Computed values

| compound | symmetry | system | lab value | functional | remark | result |
|---|---|---|---|---|---|---|
| AgYF4 | R-3m | - | - | SevenNet-l3i5 (machine-learned potential) | without LO-TO splitting | highest optical phonon frequency at Γ 421 cm-1 |
| AlCoBi2O6 | Pmm2 | neutral oxygen vacancy (VO) (next to 1 Al), calculated in a cell of 30 atoms | - | rev-vdW-DF2 | not the ground state | total spin magnetic moment of the cell 10 μ_B; maximum site-projected spin moment 2.670 μ_B |
| MgTe3 | P-421m | (100) surface, 11.7 Å film | - | HSE06 | doubtful: the cells may differ in a second way, such as a distortion that only some of them made, so their differences needn't come from the stated change | EA 4.21 eV |
| skippenite (Bi2Se2Te) | - | - | Bi2Se2Te (alloy, R-3m): band gap 0.25 eV (ARPES at 10-80 K) | HSE06 | - | computed largest energy gap near the Fermi level 1.241 eV; computed HOMO-LUMO energy gap ΔEHL 1.241 eV |
| Ru4LaCe | F-43m | - | - | PBEsol | - | cell length a 7.525 Å |
| GaInSSe | P3m1 | bromine incorporated on the sulfur sublattice (BrS) (next to 3 In), 1-in-8 replacement | - | RPBE+D3 | doubtful: the moment doesn't fit the electron count, so bands are partly filled on this k-mesh | total spin magnetic moment of the cell 0.558 μ_B; maximum site-projected spin moment 0.053 μ_B |
| Sn2Pb3S2Se3 | R-3m | (11-20) face, 6.4 Å slab | - | PBE | - | mean nearest-neighbour distance 2.730 Å; height difference between the highest and lowest nuclei in the film 5.634 Å; smallest interatomic separation 2.533 Å |
| lautite (CuAsS) | - | selenium incorporated on the sulfur sublattice (SeS), 1-in-8 replacement | - | r2SCAN+SOC | - | DOS near EF (about ±0.4 eV) 0.076 states/eV per atom |
| elpasolite cesium sodium lanthanum chloride | Fm-3m | - | - | PBE0@PBE | - | computed largest energy gap near the Fermi level 7.479 eV; computed HOMO-LUMO energy gap ΔEHL 7.479 eV |
| Sn3Si5 | I-42m | - | - | PBEsol | - | E_form 0.28 eV per atom |
| MgO | F-43m | (110) surface, 11.2 Å film | bulk MgO (phase not stated): band gap 7.8 eV (bulk value, approximate) | PBE | - | computed VBM–CBM gap 3.03 eV |
| Nb2AsP | Pmm2 | (100) face, 5.1 Å slab | - | PBEsol | - | computed VBM–CBM gap 0.00 eV |
| MoSeTe | P6_3mc | isolated sheet, 4 monolayers | - | LDA | doubtful: so small a gap may close between the k-points | computed VBM–CBM gap 0.03 eV |
| guanajuatite (bismuth(III) selenide) | - | (100) face, 5.8 Å slab | - | optB86b-vdW | - | EA 4.67 eV |
| Y3Na3Se5S | Cm | - | - | rVV10 | doubtful: it includes the strain energy of another functional's geometry | E_form -1.78 eV per atom |
| HgCdSTe | P3m1 | (11-20) face, 4.4 Å slab | - | PBEsol | - | EA 3.58 eV |
| NbTaB2 | Amm2 | (010) face, 4.9 Å slab | - | LDA | - | DOS near EF (about ±0.2 eV) 0.760 states/eV per atom |
| NiMo | P4/mmm | (110) face, 11.1 Å slab | - | PBEsol | - | γ_surf 2.82 J/m² |
| PtSnSe4 | P2/m | bismuth incorporated on the selenium sublattice (BiSe) (next to 1 Pt and 2 Sn), 1-in-16 replacement | - | PBEsol | - | DOS near EF (about ±0.4 eV) 0.277 states/eV per atom |
| molybdenum phosphide | P-6m2 | (11-20) face, 11.2 Å slab | - | r²SCAN | - | DOS near EF (about ±0.2 eV) 0.655 states/eV per atom |
| TlPd2Li | I4/mmm | indium incorporated on the thallium sublattice (InTl), 1-in-8 replacement | - | LAK | doubtful: it includes the strain energy of another functional's geometry | substitutional energy -1.14 eV |
| SnGe3 | P63mc | neutral Ge vacancy (next to 3 Ge and 1 Sn), 32-atom cell, Ge-rich | - | PBEsol+D3(BJ) | - | defect formation enthalpy ΔHf 1.41 eV |
| SnGe3O8 | C2 | - | - | MACE-MPA-0 (machine-learned potential) | - | V/N 17.3 Å³ per atom |
| WGeSi | Cmmm | (100) face, 7.0 Å slab | - | PBE | - | DOS near EF (about ±0.2 eV) 0.684 states/eV per atom |
| VTi5N6 | C2/m | - | - | r2SCAN+rVV10 | - | DOS near EF (about ±0.4 eV) 0.461 states/eV per atom |
| SnInAu2 | Pmn2_1 | (100) face, 6.1 Å slab | - | PBE | doubtful: it includes the strain energy of another functional's geometry | γ_surf 0.72 J/m² |
| SnGe | F-43m | - | - | PBE | doubtful: it includes the strain energy of another functional's geometry | E_form 0.04 eV per atom |
| AlSc2N3 | P-3m1 | neutral antisite aluminum on the scandium sublattice (AlSc), 24-atom supercell, referenced to the pure elements | - | PBEsol | - | defect formation enthalpy ΔHf 1.95 eV |
| MoW2NbSe8 | Pmm2 | - | - | PBE | - | DOS near EF (about ±0.4 eV) 0.266 states/eV per atom |
| AlGaInP3 | Imm2 | (010) face, 7.9 Å slab | - | BLYP+D3 | - | EA 3.62 eV |
| LuScTa2O8 | Cm | - | - | PBE | - | CBM effective mass 1.02 m_e |
| WMo3Si8 | Immm | (010) face, 11.7 Å slab | - | PET-MAD-S 1.6 (machine-learned potential) | - | γ_surf 2.10 J/m² |